Formula; Symmetry; System; Theory; Remark; Result; expt.
Ag₂CuAl₉; C2/m, No. 12; -; PET-OMat-S (machine-learned potential); -; "shear modulus (Hill average) 10.40 GPa; Young's modulus (Hill average) 29.90 GPa; Poisson's ratio (Hill average) 0.437; longitudinal speed of sound in a polycrystal 4.596 km/s; transverse speed of sound in a polycrystal 1.535 km/s; elastic Debye temperature 204.8 K"; -
sulfur dioxide; Cc, No. 9; -; HSE06+D3; -; calculated band gap 4.47 eV; -
Mg₂AlSbN₄; Pmn2₁, No. 31; -; r²SCAN; -; volume 12.5 Å³/atom; -
Sr2CaBr6; C2/m; +1.5% uniaxial strain along [001], other dimensions held; r2SCAN+D3(BJ); -; calculated band gap 4.89 eV; -
Sc8Pt4Cu2ZnCd; P2/m; -2.4% biaxial strain in the (001) plane; r²SCAN; -; "lattice constant a 7.879 Å; lattice constant b 4.558 Å; lattice constant c 8.244 Å; density 8.541 g/cm³; mean distance to the nearest neighbour 2.763 Å; shortest distance from Pt to its first shell of neighbours 2.754 Å"; -
gamma-TeO2; P212121; -1% uniaxial strain along [001]; DSH+SOC; -; calculated band gap 5.02 eV; unstrained TeO2 (α, P41212): optical gap = 3.75 eV
SrNiMnGe₂; I-4m2, No. 119; -1.5% equibiaxial strain in (110); WC; -; magnetic moment 0.55 μB/atom; -
distrontium iridium tetroxide; P4/mmm, No. 123; under biaxial strain of -3% in the (100) plane, other dimensions fixed; HLE16; -; largest spin moment on one atom 1.605 μB; unstrained Sr2IrO4 (tetragonal layered perovskite, I41/acd): ordered moment = 0.36 μB (single crystal, for Ir, single-crystal neutron scattering)
WNi₇; Fm-3m, No. 225; -; PBEsol; doubtful; magnetic moment 0.00 μB/atom; -
Ba₂LuGaAu₂Te₆; C2/m, No. 12; -; PBEsol; -; "density 7.947 g/cm³; mean distance to the nearest neighbour 2.898 Å; lattice constant a 14.57 Å; lattice constant b 4.333 Å; lattice constant c 11.13 Å; β of the conventional cell 93.70 °"; -
IrPt5; C2/m; at 16 GPa; MS1; -; density of states within about 0.2 eV of the Fermi level 1.353 states/eV per atom; -
AgCd₂InSe₄; I-42m, No. 121; -; evGW@r2SCAN; -; calculated smallest direct gap 1.018 eV; -
Ta2MoOs; Fm-3m; -; r²SCAN; -; bulk modulus 280 GPa; -
CuCPS; R3m, No. 160; 40% unlike-species pairs, R3m ordering; sX-LDA; -; calculated band gap 1.04 eV; -
Y₃Ni₂Hg₃; P-62m, No. 189; -; PBEsol; -; volume 20.7 Å³/atom; -
MgRuIn; Amm2, No. 38; -2.4% equibiaxial strain in (001); HSE06; -; volume 16.4 Å³/atom; -